Within PET-OMat-S+D3(BJ) (machine-learned potential), ordered In0.5Ga0.5S (space group P-6m2) is found to have an E_f of -0.64 eV/atom.
LiPdSn2 (space group Fm-3m) (on the lattice of LiPdGa2) was studied in WC, where its density of states N(E) averaged over approximately E_F ± 0.2 eV equals 0.341 states/eV per atom and its mean Fermi velocity ⟨v_F⟩ equals 8.283 10⁵ m/s.
ordered Si0.375Ge0.625 (space group P-43m) (ε_biax = +1% in the (001) plane, all other strains zero) was studied in PBE (remark: without LO-TO splitting), where its highest phonon wavenumber at q = 0 (without LO–TO splitting) equals 385 cm-1.
A 2D form of GeSb2SeTe3 (in-plane uniaxial ε = +3.6%, ⊥ shortest lattice translation, other dimensions kept constant) was studied in MACE-MPA-0 (machine-learned potential), where its E(ε) − E(0) equals 5.261 meV/atom and its uniaxial stress as force per unit width (positive for tension) equals 2.071 N/m.
vacancy-ordered double perovskite cesium hexachlorostannate(IV) (space group Fm-3m) (+2.4% strain applied along the [001] axis) was studied in PBEsol (remark: without LO-TO splitting), where its highest phonon wavenumber at q = 0 (without LO–TO splitting) equals 294 cm-1. Measurements on unstrained Cs2SnCl6 (vacancy-ordered double perovskite, Fm-3m) find a highest zone-centre phonon of 308 cm⁻¹ (powder, Raman spectroscopy).
Within PBE, BiPb2ScO6 (space group Fm-3m) is found to have an atomic volume of 14.6 Å^3/atom.
Within HSE06@PBE, cubic caesium germanium bromide (space group Pm-3m) is found to have a calculated minimum direct band gap of 1.002 eV.
1T-titanium(IV) selenide ((0001) in-plane biaxial strain of +0.5%) was studied in vdW-DF-cx, where its density of states N(E) averaged over approximately E_F ± 0.2 eV equals 0.279 states/eV per atom, its mean Fermi velocity ⟨v_F⟩ equals 3.610 10⁵ m/s, its E(ε) − E(0) equals 0.456 meV/atom and its half-trace of the in-plane stress tensor (compression negative) equals 0.731 GPa.
Within SevenNet-0 (machine-learned potential), rock-salt barium monoselenide (space group Fm-3m) is found to have an arithmetic mean of the Voigt and Reuss shear moduli of 19.90 GPa, a Young's modulus E in the Hill approximation of 51.29 GPa, a single-crystal elastic constant C11 of 79.02 GPa, a single-crystal elastic constant C12 of 21.20 GPa, a single-crystal elastic constant C44 of 15.44 GPa and a Voigt-Reuss-Hill Poisson ratio ν_VRH of 0.289.
Within MACE-MPA-0 (machine-learned potential), ordered In0.2Al0.8As0.8Sb0.2 (space group Imm2) is found to have an atomic volume of 25.7 Å^3/atom.
ordered Cd0.25Zn0.75S0.25Se0.75 (space group R3m) (+1% strain applied along the [1-100] axis) was studied in r2SCAN, where its hole eff. mass (directional harmonic avg.) equals 0.332 m₀, its E(ε) − E(0) equals 0.465 meV/atom and its σ_uniaxial (tensile > 0) equals 0.709 GPa.
Within PBEsol, PtRh (space group R-3m) is found to have a density of states N(E) averaged over approximately E_F ± 0.2 eV of 1.645 states/eV per atom and a mean Fermi velocity ⟨v_F⟩ of 4.342 10⁵ m/s.